orthorhombic LaTeCl in Pnma / DFT-LDA / calculated largest energy gap near the Fermi level: 0.812 eV / calculated highest occupied to lowest unoccupied eigenvalue gap: 0.812 eV
hexagonal WMoSe4 in P-6m2, I_Se defect (next to 3 W), 1 of 16 replaced / PBE+D3(BJ) / calculated largest energy gap near the Fermi level: 0.553 eV / calculated highest occupied to lowest unoccupied eigenvalue gap: 0.000 eV; vs observed: Mo0.5W0.5Se2 (monolayer, P63/mmc): optical gap = 1.63 eV (monolayer, 12 K, photoluminescence)
tetragonal SiS2 in I-42d, neutral S vacancy, 30-atom cell / DFT (PBE) / calculated largest energy gap near the Fermi level: 2.769 eV / calculated highest occupied to lowest unoccupied eigenvalue gap: 2.769 eV
MgSiN2 in P3m1, C substituting for N (4-fold site), 1 in 18 / DFT (PBE) / calculated largest energy gap near the Fermi level: 0.387 eV / calculated highest occupied to lowest unoccupied eigenvalue gap: 0.000 eV; vs observed: undoped MgSiN2 (Pna21): band gap = 5.6 eV (X-ray emission and absorption)